Hf5Si3 [P63/mcm], scandium atom occupying a hafnium lattice site (15-fold site), 10% Sc doping; LDA+SOC; DOS within ~0.4 eV of EF: 0.519 states/eV per atom
alpha-P3N5 [C2/c], selenium atom occupying a nitrogen lattice site (site 3 of 3), 1/30 substitution; TASK; net magnetic moment of the simulation cell (spin only): 0.999 Bohr magnetons; maximum site-projected spin moment: 0.189 Bohr magnetons
(100) CdCa2As2 surface [Cmc21], 8.6 Å thick; r2SCAN; E_vac − E_CBM: 3.25 eV
Hg4ScY [P-1]; PBEsol; volume: 22.2 Å3/atom
InK4Br4Cl [I4/m]; PET-OMAD-S (machine-learned potential); formation enthalpy: -1.63 eV atom⁻¹
CrV2S6 [C2/m]; r²SCAN+D3(BJ); formation enthalpy: -1.00 eV atom⁻¹
PdCo2Fe3 [P4/mmm]; PBEsol; K0: 207 GPa
ZnNdAsO [P4/nmm]; PBEsol; lattice parameter a: 3.976 Å; length of lattice vector c: 8.757 Å; ρ: 7.210 g/cc; average nearest-neighbor distance: 2.417 Å; smallest interatomic separation: 2.297 Å [expt.: a = 4.03, c = 8.949 Å (powder)]
(11-20) Cd3MgSTe3 surface [P3m1], 11.1 Å thick; PBEsol; E_vac − E_CBM: 3.76 eV
BiAs5Sb2Se4Te8 [Pm]; rev-vdW-DF2; volume: 28.2 Å3/atom
SrBaSi4 [P2/m]; mBEEF; volume: 24.5 Å3/atom
Al4RuMo [Cmmm]; PBEsol; volume: 14.4 Å3/atom
Sn2Ru3S2 [R-3m], neutral tin vacancy (6-fold site), 28-atom supercell, referenced to the pure elements; HSE06 (remark: doubtful: it includes the strain energy of another functional's geometry); ΔEf: 3.47 eV
(11-20) VPbAsO6 surface [P312], 7.5 Å thick; LDA; ionization potential (IP): 7.11 eV
RbIO2F2 [Pca21]; HSE06; lattice parameter a: 8.705 Å; lattice constant b: 6.208 Å; length of lattice vector c: 8.790 Å; ρ: 3.948 g/cc; average nearest-neighbor distance: 2.033 Å; smallest interatomic separation: 1.771 Å [expt.: a = 8.567 Å (on the paper's own axes)]
SnIn4Se8 [R3m], phosphorus atom occupying a selenium lattice site (next to 3 In), 1/16 substitution; LDA; calculated HOMO-LUMO energy gap ΔEHL: 0.000 eV